DFT results

1. Ti12Fe3Co (C2/m): PBEsol cell volume per atom 14 Å^3/atom
2. In2AlAsSb2 (I-4m2): HSE06 cell volume per atom 31 Å^3/atom
3. AgAuCu2In8 (I4/mmm): HSE12+SOC cell volume per atom 22 Å^3/atom
4. La3Pt4Zn4 (Immm): r2SCAN cell volume per atom 20 Å^3/atom
5. PtSSe (R-3m): r2SCAN+D3(BJ) cell volume per atom 20 Å^3/atom
6. HfTiZr2S8 (C2): rev-vdW-DF2 cell volume per atom 21 Å^3/atom
7. CaCoF4 (I4_1/a): CHGNet 0.3.0 (machine-learned potential) cell volume per atom 13 Å^3/atom
8. MgZnS2 (Pmc2_1): r2SCAN cell volume per atom 21 Å^3/atom
9. Ga8Al3 (C2/m): r2SCAN cell volume per atom 17 Å^3/atom
10. Nb6CoRh (Pm-3): PBEsol cell volume per atom 16 Å^3/atom
11. V2TiGa2 (P4/mbm): PET-MAD-S 1.6 (machine-learned potential) cell volume per atom 15 Å^3/atom
12. Mo5CuAl2 (P-4m2): PET-OMAD-S (machine-learned potential) cell volume per atom 15 Å^3/atom
13. VCo8 (I4/mmm): MEAM (force field) cell volume per atom 11 Å^3/atom
14. Hf2NiP (P2_1/m): HSE06 cell volume per atom 16 Å^3/atom
15. LuScMn3FeC4 (C2): r2SCAN cell volume per atom 11 Å^3/atom
16. CoNiCuAl2 (P3m1): PBEsol cell volume per atom 13 Å^3/atom
17. Ag3AsO4 (P-43n): LAK cell volume per atom 15 Å^3/atom; vs measured: volume 14.31 Å³/atom (diffraction)
18. CaCu3Si4O12 (Im-3): HSE06 cell volume per atom 8 Å^3/atom
19. Pd6SeS (Amm2): HSE06 cell volume per atom 16 Å^3/atom
20. Rb2LiCrBr6 (P-3m1): r2SCAN cell volume per atom 30 Å^3/atom
21. La2CoNiO5 (P-1): MACE-MPA-0 (machine-learned potential) cell volume per atom 13 Å^3/atom
22. Y2Cu2Te (P-6m2): PET-OMAD-S (machine-learned potential) cell volume per atom 22 Å^3/atom
23. Mg2Zn2Al (P4/mbm): r2SCAN cell volume per atom 18 Å^3/atom
24. Hf4Zr4MoW3Ir4 (P-43m): PBEsol cell volume per atom 17 Å^3/atom
25. CsRbSe6 (P1): HSE06 cell volume per atom 37 Å^3/atom
26. Bi3SbS2Se2Te2 (Pm): rev-vdW-DF2 cell volume per atom 30 Å^3/atom
27. Ti2WNi (Cmmm): PET-OMat-S (machine-learned potential) cell volume per atom 15 Å^3/atom
28. Mo4AsP3 (Pm): MACE-MPA-0 (machine-learned potential) cell volume per atom 15 Å^3/atom
29. Zr4InSiC2 (P-6m2): PBEsol cell volume per atom 17 Å^3/atom
30. BaSrBi4S12 (C2/m): PBEsol cell volume per atom 28 Å^3/atom
31. ZrO2I2 (P-1): r2SCAN+D3(BJ) cell volume per atom 27 Å^3/atom
32. VPt3Zn2 (P4/mmm): PBEsol cell volume per atom 14 Å^3/atom